band alignment in G0W0 (on r2SCAN's bands) gives the (001) surface of UO2(O2) (I4/mmm, tetragonal) an E_vac − E_VBM at the G0W0 level of 8.87 eV and an EA (G0W0, most stable surface) of 7.32 eV.
VASP (PBEsol) gives GaSb, doped with 10^19.35 cm⁻³ Zn, grown at 625 °C with anion share 0.72 and 10^−2 bar of hydrogen, annealed at 450 °C (remark: in holes, at the solubility limit) a log₁₀ of the upper limit on doping in cm⁻³ of 20.70.
DFT-r2SCAN gives zircon (ZrSiO4) an E_f of -3.42 eV per atom. Experiment gives it a formation enthalpy of -2023.8 kJ/mol (zircon, 298 K).
Our DFT code (PBEsol) predicts that the Si(001) surface with 1 added N and 3 added O (configuration 389457) has a total energy change from the initial state of -4.87 eV.
DFT-HSE06 gives MgAlH5 (C2221, orthorhombic) a calculated E_g^dir of 4.62 eV.
DFT-r2SCAN gives BaMg2Al2N4 (Cm, monoclinic) a V/N of 12.8 Å^3/atom.
DFT-r2SCAN gives LaFeH7 (R3m) a magnetic moment of 0.00 Bohr magnetons per atom.
TASK gives YAH (YAlO3) a calculated difference between the minimum direct gap and the fundamental gap with the TASK functional of 0.32 eV.
DFT-r2SCAN predicts that Rh3Ga3Ge4 (I-42m, tetragonal) has a calculated VBM–CBM gap of 0.00 eV.
DFT-r2SCAN gives AcRh2 (Fd-3m, cubic) a magnetic moment of 0.00 Bohr magnetons per atom.
DFT-r2SCAN predicts that Ru4AlSi3 (R3, rhombohedral) has an E_f of -0.66 eV per atom.
an estimate of Eu²⁺'s light (r2SCAN+U ΔSCF and a learned potential's force constants, scaled to measurement) gives RbKGeF6 (F-43m, cubic) an estimated Eu²⁺ 5d–4f emission energy of 3.75 eV.
r2SCAN+rVV10 predicts that yellow-phase CsSnI3 (Pnma) has a magnetic moment of 0.00 Bohr magnetons per atom.
r2SCAN+rVV10 predicts that ScPSe (P4/nmm, tetragonal) has a magnetic moment of 0.00 Bohr magnetons per atom.
r2SCAN+D4 predicts that HfO(TeO3) (P21/c, monoclinic) has an E_f of -2.45 eV per atom.
DFT-r2SCAN predicts that BaCaSiO4 (Pnma) has an E_f of -3.28 eV per atom.
r2SCAN+rVV10 predicts that AgTe2I (P21/c, monoclinic) has an E_f of -0.15 eV per atom.
Quantum ESPRESSO (PBE, charged gate) predicts that CCH|Ge1Si2|NC at −1.5% strain with 11×10¹² electrons per cm² has a Stark shift ΔE_g of 95 meV.
DFT-PBEsol predicts that Y3BiO4I4 (Pmm2, orthorhombic) has a density of 6.10 g/cm³.
r2SCAN+rVV10 gives Sc2O2Se (P-3m1, trigonal) a density of 4.70 g/cm³, an E_hull (compound itself excluded from the hull) of 11 meV/atom and a cohesive energy of the solid of 6.64 eV per atom.
DFT-r2SCAN gives Na3IrCl6 (P-31c) a V/N of 24.1 Å^3/atom.
DFT-r2SCAN predicts that Sr2Nb2O7 (Cmc21, orthorhombic) has a V/N of 13.9 Å^3/atom. When it is measured, the volume is 13.58 Å³/atom (diffraction).
DFT-r2SCAN predicts that YNiSi (Pnma) has an E_f of -0.83 eV per atom.
DFT-r2SCAN predicts that marcasite CoS2 has an E_f of -0.46 eV per atom. When CoS2 (Pa-3) is measured, the formation enthalpy is -140.2 kJ/mol (298 K).